Task: estimate the PET-OMAD-S (machine-learned potential) result for TaAgCu4 (F-43m).
Answer: volume per atom 13 A^3/atom

Task: estimate the PET-OMAD-S (machine-learned potential) result for SrMg2AsSb (P3m1).
Answer: volume per atom 27 A^3/atom

Q: What does SCAN+rVV10 give for CsNbBr6 (R-3m)?
A: The volume per atom is 37 A^3/atom.

Task: estimate the PET-OMat-S (machine-learned potential) result for CaAgGeSi2 (I4mm).
Answer: volume per atom 20 A^3/atom

Task: estimate the MACE-MPA-0 (machine-learned potential) result for LaIrCoO6 (P312).
Answer: volume per atom 13 A^3/atom

Q: What does PBEsol give for C15 ZrCo2 (Fd-3m) (+0.8% uniaxial strain along [001])?
A: The volume per atom is 13 A^3/atom.
Experiment gives unstrained ZrCo2 (Fd-3m) a volume of 13.89 Å³/atom (diffraction).

Q: What does r2SCAN give for CaNb2Ru3 (P4/mmm)?
A: The volume per atom is 17 A^3/atom.

Q: What does MACE-MPA-0+D3(BJ) (machine-learned potential) give for H2InIBr4 (P1)?
A: The volume per atom is 31 A^3/atom.

Q: What does r2SCAN+rVV10 give for NbP2 (Immm)?
A: The volume per atom is 16 A^3/atom.

Q: What does PBEsol give for ordered Ta2Mo0.5W0.5 (Cmmm)?
A: The volume per atom is 17 A^3/atom.

Task: estimate the HSE06 result for Ta3Sn (P4/mmm).
Answer: volume per atom 19 A^3/atom
Experiment gives Ta3Sn (Pm-3n) a volume of 18.36 Å³/atom (diffraction).

Task: estimate the HSEsol result for Sc2NiAl8 (P4/mmm).
Answer: volume per atom 16 A^3/atom

Task: estimate the HSE06 result for Sn2SiGe3 (Cm).
Answer: volume per atom 26 A^3/atom

Q: What does PBEsol give for Rh2IrAl3 (P4/mmm)?
A: The volume per atom is 13 A^3/atom.

Task: estimate the PBEsol result for ordered Mg0.25Zn0.25Cd0.25Hg0.25Se (I-4).
Answer: volume per atom 26 A^3/atom

Q: What does PET-OMAD-S (machine-learned potential) give for ScVB4 (P6/mmm)?
A: The volume per atom is 9 A^3/atom.

Q: What does r2SCAN+D3(BJ)-ATM give for CdHfZn4 (P6/mmm)?
A: The volume per atom is 16 A^3/atom.

Q: What does r2SCAN+rVV10 give for Cu2YBiO6 (R3) (remark: doubtful)?
A: The volume per atom is 11 A^3/atom.

Q: What does HSE06 give for SrTiSi2O7 (Cmcm) (+0.75% uniaxial strain along [001])?
A: The volume per atom is 13 A^3/atom.

Task: estimate the PET-MAD-S 1.6 (machine-learned potential) result for Pb2SnSSe2 (P-3m1) (biaxial ε_∥ = -1%, (10-10) plane).
Answer: volume per atom 28 A^3/atom

Q: What does MS0 give for HfZrMoN2 (R3m)?
A: The volume per atom is 13 A^3/atom.

Task: estimate the PET-OMat-S+D3(BJ) (machine-learned potential) result for Sb2S3 (P-3m1).
Answer: volume per atom 24 A^3/atom
Experiment gives Sb2S3 (Pnma) a volume of 24.25 Å³/atom (diffraction).

Task: estimate the PBEsol result for CdZn5Te6 (P3m1).
Answer: volume per atom 29 A^3/atom

Task: estimate the PET-OMat-S (machine-learned potential) result for ZrTiNb2N2 (Pm).
Answer: volume per atom 14 A^3/atom

Q: What does r2SCAN+rVV10 give for double half-Heusler Ti2Ni2InSb?
A: The volume per atom is 17 A^3/atom.

Q: What does MACE-MPA-0 (machine-learned potential) give for NaBiHf2O6 (R3)?
A: The volume per atom is 14 A^3/atom.

Task: estimate the LDA result for KMg2Cd2Sb3 (R-3m).
Answer: volume per atom 29 A^3/atom

Task: estimate the rVV10 result for LiS8 (P-1) (at 1.5 GPa).
Answer: volume per atom 20 A^3/atom

Q: What does PBEsol give for ordered Mg2.5Cd0.5Zn2Sn (I4/mmm)?
A: The volume per atom is 19 A^3/atom.

Task: estimate the MACE-MPA-0 (machine-learned potential) result for RbTlSiSe3 (P1).
Answer: volume per atom 34 A^3/atom

Task: estimate the r2SCAN result for Rb2AuF (R-3m).
Answer: volume per atom 30 A^3/atom

Task: estimate the rVV10 result for TiCl4 (I-42m).
Answer: volume per atom 28 A^3/atom
Experiment gives TiCl4 (P21/c) a volume of 29.62 Å³/atom (150 K, diffraction).